## NaCl-type BaS, +2% axial strain along [001] at fixed cross-section
HSE06 results
computed band-gap energy: 3.2 eV
experimental value: unstrained BaS (Fm-3m): band gap = 3.81 eV (an indirect gap, at an unstated temperature)